DFT results

DFT (PBE) predicts that NiB (space group P213) has a volume of 8 Å³ per atom. In experiments on NiB (Cmcm), the volume is 8.02 Å³/atom (diffraction).